Calculated properties

Task: estimate the PBEsol+DMFT result for ordered RuGe0.5Si0.5 (Fm-3m, cubic).
Answer: largest persistent d-electron local moment in the paramagnet 0.029 Bohr magnetons, max. d-shell μ_inst 1.423 Bohr magnetons and quasiparticle mass enhancement 1.069

Q: What does WC give for WAg2 (Immm, orthorhombic)?
A: The density of states within about 0.2 eV of the Fermi energy is 1.207 states/eV per atom and the average band velocity magnitude at E_F is 2.885 10⁵ m/s.

Task: estimate the PBEsol on HSE06 bands with spin–orbit coupling result for zinc-blende Si0.5Ge0.5 (+1% biaxial strain in the (110) plane).
Answer: isotropically averaged electron mobility μ_e at 300 K 993.1 cm²/Vs, average in-plane electron mobility at 300 K (strain plane) 1086 cm²/Vs, electron mobility perpendicular to the strained plane at 300 K 806.9 cm²/Vs, direction-averaged hole drift mobility at 300 K 2893 cm²/Vs, μ_h (strain-plane average, 300 K) 1424 cm²/Vs and 300 K hole mobility in the direction normal to the strained plane 5831 cm²/Vs

Task: estimate the vdW-DF-C09 result for ordered Al0.375In0.625 (Amm2, orthorhombic).
Answer: density of states within about 0.4 eV of the Fermi energy 0.464 states/eV per atom

Q: What does rev-vdW-DF2 give for yttrium orthoaluminate (YAlO3) (Imma, orthorhombic)?
A: The computed band gap E_g is 4.36 eV.

Q: What does PBEsol+DMFT give for 1T-PdSe2 (P-3m1) (at 2 GPa)?
A: The computed band gap E_g is 0.00 eV.
Experiment gives PdSe2 (layered pentagonal, Pbca) at ambient pressure a band gap of 0.49 eV (300 K, photoconductor spectral response).

Q: What does PBEsol give for Sc3YO (Pm-3m, cubic) (at 0.5 GPa)?
A: The volume is 19.0 Å3/atom.

Q: What does N12 give for YScAlN3 (P3m1, trigonal)?
A: The B_0 is 205 GPa.

Task: estimate the PET-OMat-S (machine-learned potential) result for NaBeN (Cmce, orthorhombic).
Answer: B_0 71 GPa

Task: estimate the r²SCAN-L result for Cu2Sb-type manganese aluminum germanide (P4/nmm, tetragonal) (+2% uniaxial strain along [001]).
Answer: density of states within about 0.2 eV of the Fermi energy 0.337 states/eV per atom, spin polarisation in the vicinity of the Fermi level 32.18 % and maximum site-projected spin moment 2.327 Bohr magnetons
Experimentally, unstrained MnAlGe (P4/nmm) has an ordered moment of 1.4 μB (powder, for Mn, neutron diffraction).

Q: What does HISS give for MgSnS2 (R-3m) (at 2 GPa)?
A: The computed smallest direct gap is 1.094 eV.

Task: estimate the PBEsol+SOC result for Ca4SnGeP4 (Cm, monoclinic) (remark: doubtful: it includes the strain energy of another functional's geometry).
Answer: energy of mixing ΔE_mix (reference states: Ca2GeP2 and Ca2SnP2, both in space group Cmc21) 5.752 meV per atom

Task: estimate the PBEsol result for Li4CaSb2 (R-3m, rhombohedral).
Answer: heat of formation -0.78 eV/atom

Task: estimate the PET-MAD-S 1.6+D3(BJ) (machine-learned potential) result for β-copper iodide (P-3m1, trigonal).
Answer: frequency of the lowest Γ-point optical mode (negative values denote imaginary frequencies) 23.59 cm-1

Q: What does r2SCAN give for Gd3Cu2AgO6 (C2/m)?
A: The electron band mass is 0.66 m_0.

Q: What does r²SCAN+D3(BJ)-ATM give for Sc4SbTe4 (C2/m, monoclinic)?
A: The density of states within about 0.2 eV of the Fermi energy is 0.336 states/eV per atom.

Task: estimate the LDA result for GeSc2Se4 (R3m, rhombohedral) (remark: doubtful: it includes the strain energy of another functional's geometry).
Answer: heat of formation -1.23 eV/atom

Task: estimate the PBEsol result for BeAg2TiS4 (I-42m, tetragonal).
Answer: volume 19.5 Å3/atom

Task: estimate the r2SCAN result for Hf4Nb4ZnIn (Cmmm).
Answer: frequency of the lowest Γ-point optical mode (negative values denote imaginary frequencies) 72.77 cm-1

Task: estimate the PET-OMAD-S (machine-learned potential) result for CaZnSi (P4/nmm, tetragonal).
Answer: heat of formation -0.44 eV/atom

Task: estimate the PBEsol result for KNa2Bi (Fm-3m, cubic).
Answer: B_0 18 GPa

Q: What does LDA give for GeSi5C6 (Pmm2, orthorhombic)?
A: The computed smallest direct gap is 1.303 eV.

Task: estimate the r2SCAN result for Pb2SSeTe2 (C2).
Answer: computed band gap E_g 0.00 eV

Q: What does r2SCAN give for BaCaY4O8 (F-43m, cubic)?
A: The volume is 16.7 Å3/atom.